Calculated properties

Experimentally, CaCo2Ge2 (I4/mmm) has a = 4, c = 10.33 Å. PBEsol gives CaCo2Ge2 (I4/mmm) a density of 6.439 g/cm³, a mean distance to the nearest neighbour of 2.458 Å, a lattice constant a of 3.915 Å, a lattice constant c of 10.20 Å and a mean distance from the Ca site to its 16 nearest neighbours of 3.145 Å.

HSE06 gives MgCd2Zn2O5 (P1) (ordered, space group P1) a calculated band gap of 1.95 eV.

HSE06+D3 predicts that CH3N3O2Se (P-1) has a volume of 12.1 Å³ per atom.

PBEsol gives wolframite-type manganese molybdate (remark: not the ground state) a largest spin moment on one atom of 4.148 μB.

PET-OMat-S (machine-learned potential) gives MgZn3Se4 (Cm) a lowest optical phonon at the zone centre (negative if imaginary) of 53.13 cm⁻¹.

LDA predicts that Ca3Au2Zn2Sb4 (P-3m1) ((0001)-plane biaxial strain: +2.4%) has a calculated band gap of 0.00 eV.

r2SCAN predicts that ScCr5 (C2/m) has a volume of 12.7 Å³ per atom.

SevenNet-l3i5 (machine-learned potential) gives Mn3Co4Ga (P4/mmm) a lowest optical phonon at the zone centre (negative if imaginary) of 79.73 cm⁻¹.